Computed values

Compound & Space group & System & Method & Remark & Result & experiment \\
\hline
Rb$_2$PdF$_2$Cl$_2$ & No. 65 & S substitutional on Cl (S$_\text{Cl}$), 1 in 8 & RS-DDH & - & theoretical widest gap near the Fermi level 3.792 eV; theoretical gap between filled and empty levels 3.792 eV; net spin moment of the cell 1 μB; largest spin moment on one atom 0.525 μB & - \\
ordered In$_{0.75}$Al$_{0.25}$P$_{0.5}$As$_{0.5}$ & No. 38 & - & rev-vdW-DF2 & - & theoretical widest gap near the Fermi level 0.423 eV; theoretical gap between filled and empty levels 0.423 eV & - \\
Mg2Zn4S5Se & Cm & - & HSE & - & theoretical widest gap near the Fermi level 3.279 eV; theoretical gap between filled and empty levels 3.279 eV & - \\
Zn$_7$SSe$_6$ & No. 44 & neutral Se monovacancy (V$_\text{Se}$) (site 3 of 3), 28-atom cell & HSE & - & theoretical widest gap near the Fermi level 2.114 eV; theoretical gap between filled and empty levels 2.114 eV & - \\
AgZn$_3$InS$_5$ & No. 1 & - & DD-RSH-CAM & - & theoretical widest gap near the Fermi level 3.054 eV; theoretical gap between filled and empty levels 3.054 eV & - \\
HfSTe & No. 11 & neutral interstitial S (S$_\text{i}$), 24-atom cell & HSE06+D3(BJ) & - & theoretical widest gap near the Fermi level 0.705 eV; theoretical gap between filled and empty levels 0.705 eV & - \\
ordered W$_{0.4}$Mo$_{0.6}$Se$_2$ & - & isolated sheet & GGA-PBEsol & - & theoretical widest gap near the Fermi level 1.585 eV; theoretical gap between filled and empty levels 1.585 eV & - \\
CuBC$_4$N$_4$ (copper(I) tetracyanoborate) & No. 215 & P substitutional on B (P$_\text{B}$), 1 in 4 & HSE & - & theoretical widest gap near the Fermi level 4.103 eV; theoretical gap between filled and empty levels 4.103 eV & - \\
BeCdZn$_2$S$_4$ & No. 8 & Se substitutional on S (Se$_\text{S}$) (site 1 of 8), 1 in 16 & RS-DDH & - & theoretical widest gap near the Fermi level 3.072 eV; theoretical gap between filled and empty levels 3.072 eV & - \\
CrGaSe$_3$ & No. 2 & Ge substitutional on Ga (Ge$_\text{Ga}$), 1 in 6 & HSE & doubtful: the moment doesn't fit the electron count, so bands are partly filled on this k-mesh & theoretical widest gap near the Fermi level 0.368 eV; theoretical gap between filled and empty levels 0.000 eV; net spin moment of the cell 18 μB; largest spin moment on one atom 3.175 μB & - \\
Mg$_3$V$_2$O$_8$ (magnesium orthovanadate) & No. 64 & Ti substitutional on Mg (Ti$_\text{Mg}$) (site 2 of 2), 1 in 6 & GGA-PBEsol & doubtful & theoretical widest gap near the Fermi level 2.784 eV & undoped Mg3V2O8 (Cmce): optical gap = 3.85 eV (fundamental absorption boundary, optical absorption) \\
Fr$_2$MnCl$_4$ & No. 139 & S substitutional on Cl (S$_\text{Cl}$) (next to 1 Mn), 1 in 16 & HSE & - & theoretical widest gap near the Fermi level 2.710 eV; theoretical gap between filled and empty levels 1.309 eV; net spin moment of the cell 1 μB; largest spin moment on one atom 4.598 μB & - \\
PbTi$_3$O$_7$ & No. 11 & - & HISS & - & theoretical widest gap near the Fermi level 3.835 eV; theoretical gap between filled and empty levels 3.835 eV & - \\
orthorhombic strontium stannate & No. 62 & - & evGW@r²SCAN & - & theoretical widest gap near the Fermi level 4.385 eV; theoretical gap between filled and empty levels 4.385 eV & band gap = 4.0 eV (approximate value) \\
BiInO$_3$ (bismuth indate) & No. 161 & Ge substitutional on Bi (Ge$_\text{Bi}$), 1 in 8 & HSE & doubtful & theoretical widest gap near the Fermi level 2.022 eV & - \\
chalcopyrite copper gallium telluride & No. 122 & Ru substitutional on Ga (Ru$_\text{Ga}$), 1 in 10 & HSE & doubtful & theoretical widest gap near the Fermi level 0.338 eV; theoretical gap between filled and empty levels 0.338 eV & undoped CuGaTe2 (chalcopyrite, I-42d): band gap = 1.23 eV \\
ordered GaP$_{0.5}$As$_{0.5}$ & No. 6 & S substitutional on P (S$_\text{P}$) (site 1 of 4), 1 in 8 & r²SCAN & - & theoretical widest gap near the Fermi level 0.963 eV; theoretical gap between filled and empty levels 0.000 eV & undoped GaP0.5As0.5 (alloy, F-43m): band gap = 2.0 eV (300 K) \\
Bi$_3$SbS$_2$Te$_4$ & No. 6 & P substitutional on Sb (P$_\text{Sb}$), 1 in 4 & HSE06+D3(BJ) & - & theoretical widest gap near the Fermi level 0.834 eV; theoretical gap between filled and empty levels 0.834 eV & - \\
SrB$_2$C$_2$ & No. 140 & Ge substitutional on B (Ge$_\text{B}$), 1 in 16 & LMBJ & - & theoretical widest gap near the Fermi level 0.836 eV; theoretical gap between filled and empty levels 0.000 eV & - \\
delafossite copper indium oxide & No. 166 & Fe substitutional on In (Fe$_\text{In}$), 1 in 7 & Hartree-Fock & - & theoretical widest gap near the Fermi level 10.21 eV; theoretical gap between filled and empty levels 10.21 eV & - \\
Sc3InAl2N6 & P-3m1 & neutral Al vacancy, 48-atom cell & AK13 & doubtful: the moment doesn't fit the electron count, so bands are partly filled on this k-mesh & theoretical widest gap near the Fermi level 1.654 eV; theoretical gap between filled and empty levels 0.000 eV & - \\
Cd$_2$Zn$_4$S$_3$Se$_3$ & No. 156 & - & DD-PBE0 & - & theoretical widest gap near the Fermi level 1.808 eV; theoretical gap between filled and empty levels 1.808 eV & - \\
PbSn$_4$S$_5$ & No. 79 & neutral S-on-Sn antisite (S$_\text{Sn}$), 30-atom cell & TM & doubtful: the cells may differ in a second way, such as a distortion that only some of them made, so their differences needn't come from the stated change & theoretical widest gap near the Fermi level 0.273 eV; theoretical gap between filled and empty levels 0.273 eV & - \\
NaFeSe$_2$O$_8$ & No. 12 & F substitutional on O (F$_\text{O}$) (site 3 of 3), 1 in 24 & GGA-PBEsol & - & theoretical widest gap near the Fermi level 0.519 eV; theoretical gap between filled and empty levels 0.019 eV & - \\
Rb$_3$FeO$_3$ & No. 12 & In substitutional on Fe (In$_\text{Fe}$), 1 in 4 & MS0 & - & theoretical widest gap near the Fermi level 1.707 eV; theoretical gap between filled and empty levels 1.707 eV & - \\
SrTa4O11 & P6322 & Hf substituting for Ta (site 2 of 2), 1 in 8 & LDA & - & theoretical widest gap near the Fermi level 3.010 eV; theoretical gap between filled and empty levels 0.238 eV & - \\
Al$_3$As$_2$Sb & No. 6 & Mg substitutional on Al (Mg$_\text{Al}$) (site 4 of 6), 1 in 12 & TASK & - & theoretical widest gap near the Fermi level 1.752 eV; theoretical gap between filled and empty levels 0.000 eV & - \\
ordered TlOCl$_{0.5}$Br$_{0.5}$ & No. 25 & Te substitutional on Br (Te$_\text{Br}$), 1 in 4 & HSE06+D3 & - & theoretical widest gap near the Fermi level 1.188 eV; theoretical gap between filled and empty levels 1.188 eV; net spin moment of the cell 1 μB; largest spin moment on one atom 0.676 μB & - \\
ScVP2O8 & C2/m & neutral O vacancy (site 2 of 3), 36-atom cell & PBEsol0 & - & theoretical widest gap near the Fermi level 3.714 eV; theoretical gap between filled and empty levels 3.714 eV; net spin moment of the cell 6 μB; largest spin moment on one atom 1.633 μB & - \\
BaYSe2F & P4/mmm & - & DD-RSH-CAM & - & theoretical widest gap near the Fermi level 2.913 eV; theoretical gap between filled and empty levels 2.913 eV & - \\
GeGa$_4$Se$_7$ & No. 7 & - & HSE & - & theoretical widest gap near the Fermi level 2.486 eV; theoretical gap between filled and empty levels 2.486 eV & - \\
MgCd$_2$Zn$_3$O$_6$ & No. 6 & Cu substitutional on Cd (Cu$_\text{Cd}$) (site 1 of 2), 1 in 4 & HSE & - & theoretical widest gap near the Fermi level 1.691 eV; theoretical gap between filled and empty levels 1.691 eV; net spin moment of the cell 1 μB; largest spin moment on one atom 0.751 μB & - \\